Calculated properties

Ti4Zn2Al3Ga3 (Cm) by HSE → theoretical energy gap 0.00 eV
IrAsTe, (010) thin film, t ≈ 12 Å, outermost Te atoms replaced with S by GW (G₀W₀@PBE) → theoretical energy gap 1.22 eV
PtGeSb (P21/c), (010)-oriented surface, film thickness 6.4 Å by HSE → theoretical energy gap 0.23 eV
Y6FeSn2 (P-62m) by GGA-PBEsol → theoretical energy gap 0.00 eV
Zr2TiAu (P4/mmm), (110)-oriented surface, film thickness 8.8 Å by HSE → theoretical energy gap 0.00 eV
NbMo2N3 (P6322) by GGA-PBEsol → theoretical energy gap 0.00 eV
InAlSe2 (Pnma) by HSE12 → theoretical energy gap 1.59 eV
Sc4Co5RhSn4 (Pm) by HSE → theoretical energy gap 0.00 eV
MgZn4CdHg4Se4Te6 (P1) by SOGGA11-X → theoretical energy gap 2.54 eV
LaAgGa2In (F222) by optPBE-vdW → theoretical energy gap 0.00 eV
SrCaGe (P-62m), (10-10)-oriented surface, film thickness 6.9 Å by HSE03+SOC → theoretical energy gap 0.00 eV
HfZr2Ag (P4/mmm) by HSE12s → theoretical energy gap 0.00 eV
Cs4KH5 (R-3m), (11-20)-oriented surface, film thickness 8.6 Å by HSE → theoretical energy gap 2.92 eV
monoclinic Cu2SiS3, (010)-oriented surface, film thickness 16.6 Å by HSE → theoretical energy gap 1.61 eV [measured: bulk Cu2SiS3 (Cc): band gap 2.56 eV (powder)]
CsSr2BiO5 (Immm) by HSE → theoretical energy gap 2.86 eV
Mg2Zn3Al2 (C2/m), (100)-oriented surface, film thickness 9.1 Å by HSE → theoretical energy gap 0.00 eV
Sr4HgPb2 (R-3m), (10-11)-oriented surface, film thickness 9.6 Å by HSE12 → theoretical energy gap 0.00 eV
Ca3Mg3In2Ga, (10-10) film, about 14 Å thick (on the ordered crystal's own axes), with Sr for the outermost Ca by HISS → theoretical energy gap 0.00 eV
Ir8Pt (I4/mmm), (101)-oriented surface, film thickness 10.4 Å by HSE → theoretical energy gap 0.00 eV
CaPt3Si (I4mm) by HSE → theoretical energy gap 0.00 eV
Au6GeBi2 (P-3m1), (0001)-oriented surface, film thickness 17.4 Å by GGA-PBEsol → theoretical energy gap 0.00 eV
Li4IrO4 (I4/m), (101)-oriented surface, film thickness 9.8 Å by r²SCAN (remark: not the ground state; doubtful: two programs disagree under PBEsol) → theoretical energy gap 1.14 eV
YCu2AlGa (Fmm2) by MS0 → theoretical energy gap 0.00 eV
theta-CuGa2 by HSE → theoretical energy gap 0.00 eV